Simulation summary

Y8Ir8Si4N [P-1] (no spin) was studied in r2SCAN, where its enthalpy of formation equals -0.99 eV per atom.
The (02-21) surface of α-Hg [R-3m] was studied in r²SCAN+rVV10, where its surface energy per unit area equals 0.49 J m⁻².
Cs₅IP₂ [I4/mcm] was studied in r²SCAN+rVV10, where its bulk modulus K equals 13 GPa.
Within r2SCAN, LiO₇RbS₂ [P-1] is found to have a theoretical band gap of 6.38 eV.
The (103) surface of Cu₂Pd₃ [P4/mmm] was studied in r2SCAN, where its E_vac − E_F equals 4.90 eV.
Within DD-r²SCANH with spin-orbit coupling, dolomite-type B₂CaO₆Sn is found to have an offset of the lowest direct gap above the band gap computed with DD-r²SCANH of 0.37 eV.
CsS₈Sn₄ [R-3m] was studied in r²SCAN+rVV10, where its elongation of the Wulff shape equals 1, its equilibrium morphology flatness equals 1.911 and its formation energy of a 5 nm nanoparticle equals -0.579 eV per atom.
CMgN₂ [R-3m] was studied in HSE06, where its theoretical band gap equals 5.09 eV.
DyO₆SbSn [P312] was studied in r2SCAN, where its average volume per atom equals 13.1 Å³ per atom.
Within HSE06, BaHf₄O₁₂Sr₃ [P4/mmm] is found to have an average volume per atom of 14.1 Å³ per atom.
O₂₈Si₇TcY₈ [P1] was studied in r2SCAN (remark: the magnetic order is undecided), where its maximum local magnetic moment equals 0.48 Bohr magnetons, its magnetic polarization J equals 0.02 T and its ferromagnetic stabilization energy relative to the lowest competing magnetic order equals 0.0 meV per magnetic atom.
Within r²SCAN, against HSE06's band edges, Si-site Sb in orthorhombic Bi₂O₅Si [Cmc2₁] is found to have a donor ionization energy ΔE_D from the conduction band edge of 1.92 eV, an E_A − E_V of 2.14 eV and a distance of the deepest charge transition level from the closer band edge of 1.92 eV.
Within HSE06, AgSb2Te3Cl [P21/m] is found to have a theoretical band gap of 0.46 eV.
Within r2SCAN, the (100) surface of CdIn₄Ni [I4/mcm] (no spin) is found to have a surface energy per unit area of 0.63 J m⁻².
Within r2SCAN, pyrite-type AuSb₂ is found to have a net magnetic moment μ of 0.00 μB per atom.
Within r2SCAN, Cu2MgSiTe4 [I-42m] is found to have a net magnetic moment μ of 0.00 μB per atom.
The (001) surface of La2Ni2Ag [Immm] (no spin) was studied in r²SCAN+rVV10, where its E_vac − E_F equals 2.56 eV.
Within r2SCAN, the (201) surface of N₂TaZr₃ [Cmcm] is found to have an E_vac − E_F of 3.07 eV.
The (11-24) surface of AlBBaF₂O₃ [P-62c] was studied in r²SCAN+rVV10, where its surface energy per unit area equals 0.99 J m⁻².
Lu12Y11MoO26(O2)11 [Cm] was studied in r2SCAN (remark: the magnetic order is undecided), where its net magnetic moment μ equals 0.01 μB per atom.
Within r2SCAN, SrHgCd2 [Cmcm] is found to have a volumetric mass density of 8.04 g/cm³, an energy relative to the most stable decomposition products of 7 meV per atom, an atomisation energy per atom of 1.48 eV per atom and a total density of states (TDOS) at E_F of 0.45 per eV per atom.
Within r²SCAN+U, the (110) surface of MnO₃Si clinopyroxene is found to have a surface energy per unit area of 0.84 J m⁻².
Within r²SCAN+DMFT at 600 K, paramagnetic, alpha-O₄Sr₂V (double counting: following, kelvin: 600) is found to have a charge gap of the paramagnetic DMFT solution of 0.0 eV. Measurements on O4Sr2V (I4/mmm) find a band gap of 0.2 eV (film, optical conductivity).
Within r2SCAN, the (001) surface of La2AgIn8 [P4/mmm] is found to have an E_vac − E_F of 4.11 eV.